Within r2SCAN meta-GGA, BC₂N (space group #17) (-0.8% biaxial strain in the (010) plane) is found to have a relative permittivity ε_r (electronic contribution, averaged over directions) of 5.466. cubic BP was studied in r²SCAN+D3(BJ)-ATM, where its relative permittivity ε_r (electronic contribution, averaged over directions) equals 8.737, its direction-averaged n(0) equals 2.956 and its birefringence (n_e − n_o) equals 0.000. As measured, it has an electronic permittivity of 8.2 (zinc-blende) and a refractive index of 3. Within DFT (PBEsol), rutile TiO₂ (at 7.5 GPa) is found to have a relative permittivity ε_r (electronic contribution, averaged over directions) of 7.920 and a direction-averaged n(0) of 2.814. In experiments on TiO2 (P42/mnm) at ambient pressure, the electronic permittivity is 6.34 (average over crystal directions). In experiments on TiO2 (rutile, P42/mnm) at ambient pressure, the refractive index is 2.903 (at 589 nm, higher of two principal indices). Within DFT (PBE), CuAu-ordered Ga₂PAs (-1% biaxial strain in the (100) plane) (remark: doubtful) is found to have a relative permittivity ε_r (electronic contribution, averaged over directions) of 12.44. Within DFT (PBEsol), B2 CsCl is found to have a relative permittivity ε_r (electronic contribution, averaged over directions) of 2.984, a direction-averaged n(0) of 1.728 and a birefringence (n_e − n_o) of 0.000. Experiment gives it an electronic permittivity of 2.62 (optical frequencies) and a refractive index of 1.6418 (at 589 nm). Within DFT (PBE), SrCaF₄ (space group #129) is found to have a relative permittivity ε_r (electronic contribution, averaged over directions) of 2.276, a direction-averaged n(0) of 1.509 and a birefringence (n_e − n_o) of 0.003. HfTiO₄ (space group #119) (at 10 GPa) was studied in DFT-LDA, where its relative permittivity ε_r (electronic contribution, averaged over directions) equals 5.385, its direction-averaged n(0) equals 2.320 and its birefringence (n_e − n_o) equals -0.157. Experiment gives HfTiO4 (orthorhombic, Pbcn) a refractive index of 2.08 (film, at 550 nm, as deposited, XPS Hf:Ti 0.48:0.52). Within r²SCAN+D3(BJ), Sc2InN3 (space group P-3m1) (-1% uniaxial strain along [0001]) is found to have a relative permittivity ε_r (electronic contribution, averaged over directions) of 8.359, a direction-averaged n(0) of 2.891 and a birefringence (n_e − n_o) of -0.068. SiGe (space group #187) (+1.6% biaxial strain in the (0001) plane) was studied in r2SCAN meta-GGA (remark: doubtful), where its relative permittivity ε_r (electronic contribution, averaged over directions) equals 13.08. Within DFT (PBE), BaSrO2 (space group R-3m) (-1.5% biaxial strain in the (0001) plane) is found to have a relative permittivity ε_r (electronic contribution, averaged over directions) of 4.102. Within DFT (PBEsol), orthorhombic perovskite BaZrS₃ (remark: doubtful) is found to have a relative permittivity ε_r (electronic contribution, averaged over directions) of 8.173 and a direction-averaged n(0) of 2.859. wurtzite AlN was studied in DFT-LDA, where its relative permittivity ε_r (electronic contribution, averaged over directions) equals 4.473. In experiments on AlN (P63mc), the electronic permittivity is 4.6. Within DFT (PBEsol), zinc-blende ZnSe (remark: doubtful) is found to have a relative permittivity ε_r (electronic contribution, averaged over directions) of 7.429 and a direction-averaged n(0) of 2.726. In the lab, it shows an electronic permittivity of 5.9 and a refractive index of 2.43 (zincblende, at 1400 nm, 300 K). TiSiO₄ (space group #65) was studied in DFT (PBE) (remark: doubtful), where its relative permittivity ε_r (electronic contribution, averaged over directions) equals 5.748. zinc-blende GaN (on the lattice of AlN) was studied in DFT (PBEsol), where its relative permittivity ε_r (electronic contribution, averaged over directions) equals 5.515. Experiment gives unstrained GaN (zinc blende, F-43m) an electronic permittivity of 5.35 (single crystal, 300 K). Within DFT (PBEsol), Cu2InGaO4 (space group P-3m1) (remark: doubtful) is found to have a relative permittivity ε_r (electronic contribution, averaged over directions) of 5.724 and a direction-averaged n(0) of 2.393. Within DFT (PBEsol), rutile-type ZrO₂ (-2.25% biaxial strain in the (001) plane, other dimensions held) is found to have a relative permittivity ε_r (electronic contribution, averaged over directions) of 5.164, a direction-averaged n(0) of 2.272 and a birefringence (n_e − n_o) of 0.130. Experimentally, unstrained ZrO2 (phase not stated) has an electronic permittivity of 4.8 (from refractive index squared), a refractive index of 2.19 and a size of the birefringence of 0.07. Within PBE+D3(BJ), SnPtS4 (space group C2/m) (+1.5% biaxial strain in the (001) plane) (remark: doubtful) is found to have a relative permittivity ε_r (electronic contribution, averaged over directions) of 10.63 and a direction-averaged n(0) of 3.260. CsCl-type KBr (at 4 GPa) was studied in DFT (PBEsol), where its relative permittivity ε_r (electronic contribution, averaged over directions) equals 3.213, its direction-averaged n(0) equals 1.793 and its birefringence (n_e − n_o) equals 0.000. When KBr (Fm-3m) at ambient pressure is measured, the refractive index is 1.53. When KBr (phase not stated) at ambient pressure is measured, the electronic permittivity is 2.34 (4 K). Within DFT (PBEsol), PbSiO₄ (space group #65) (on the lattice of HfSiO4) (remark: doubtful) is found to have a relative permittivity ε_r (electronic contribution, averaged over directions) of 5.255. Within PBE+D3(BJ), RbO3Cl (space group R3m) (+1.6% uniaxial strain along [1-100], other dimensions held) is found to have a relative permittivity ε_r (electronic contribution, averaged over directions) of 2.275 and a direction-averaged n(0) of 1.508. In experiments on unstrained RbO3Cl (R3m), the refractive index is 1.484 (at 589 nm, along c). Within PBE+D2, Sr₂H₂ClBr (space group #99) is found to have a relative permittivity ε_r (electronic contribution, averaged over directions) of 3.785, a direction-averaged n(0) of 1.946 and a birefringence (n_e − n_o) of 0.003. ScAlN₂ (space group #156) was studied in r2SCAN meta-GGA, where its relative permittivity ε_r (electronic contribution, averaged over directions) equals 5.314, its direction-averaged n(0) equals 2.305 and its birefringence (n_e − n_o) equals -0.022. A-La₂O₃ (-3% biaxial strain in the (11-20) plane) was studied in r2SCAN meta-GGA, where its relative permittivity ε_r (electronic contribution, averaged over directions) equals 4.556 and its direction-averaged n(0) equals 2.135. When unstrained La2O3 (P-3m1) is measured, the electronic permittivity is 4 (refractive index squared) and the refractive index is 2.03 (at 589 nm). Within DFT (PBE), Ga₄P₃As (space group #38) (at 1.5 GPa) (remark: doubtful) is found to have a relative permittivity ε_r (electronic contribution, averaged over directions) of 11.16 and a direction-averaged n(0) of 3.340. CsI (space group #225) (+3% biaxial strain in the (111) plane, other dimensions held) was studied in PBE+D3(BJ), where its relative permittivity ε_r (electronic contribution, averaged over directions) equals 2.743, its direction-averaged n(0) equals 1.656 and its birefringence (n_e − n_o) equals -0.006. As measured, unstrained CsI (8-coordinated Cs) has a refractive index of 1.788 (at 589 nm). As measured, unstrained CsI (Pm-3m) has an electronic permittivity of 3.02 (290 K). SnGeO4 (space group Cmmm) (+2% biaxial strain in the (001) plane) was studied in DFT (PBEsol) (remark: doubtful), where its relative permittivity ε_r (electronic contribution, averaged over directions) equals 4.777. HfGeO₄ (space group #115) (at 3 GPa) was studied in DFT (PBE) (remark: doubtful), where its relative permittivity ε_r (electronic contribution, averaged over directions) equals 5.812 and its direction-averaged n(0) equals 2.411. Within DFT (PBE), HfC (space group #186) (-0.5% biaxial strain in the (0001) plane) (remark: doubtful) is found to have a relative permittivity ε_r (electronic contribution, averaged over directions) of 14.05. Within DFT (PBE), K2LiSb (space group Cmcm) (remark: doubtful) is found to have a relative permittivity ε_r (electronic contribution, averaged over directions) of 6.810 and a direction-averaged n(0) of 2.610. Within DFT (PBEsol), ilmenite CdSnO3 (space group R-3) (remark: doubtful) is found to have a relative permittivity ε_r (electronic contribution, averaged over directions) of 4.971 and a direction-averaged n(0) of 2.230. HfSnS₂Se₂ (space group #156) (+1.5% biaxial strain in the (0001) plane) was studied in PBE+D3(BJ) (remark: doubtful), where its relative permittivity ε_r (electronic contribution, averaged over directions) equals 9.713 and its direction-averaged n(0) equals 3.117.